Computed values

Task: estimate the PBE+D3(BJ) result for 1T-PtSe₂ (P-3m1).
Answer: enthalpy of formation -0.38 eV atom⁻¹

Task: estimate the DFT-LDA result for a neutral vacancy on the Al sublattice (V(Al)) in gallium aluminum phosphide (Ga₂AlP₃) (P3m1) (vs. pure elements, 24 atoms/cell) (remark: doubtful: it includes the strain energy of another functional's geometry).
Answer: defect formation energy 4.92 eV

Q: What does PET-MAD-S 1.6 (machine-learned potential) give for Cd3SeTe2 (Imm2)?
A: The atomic volume is 33.0 Å³ per atom.

Task: estimate the DFT (PBEsol) result for HfSiO₄ (Cmmm).
Answer: atomic volume 10.2 Å³ per atom
As measured, HfSiO4 (I41/amd) has a volume of 10.73 Å³/atom (diffraction).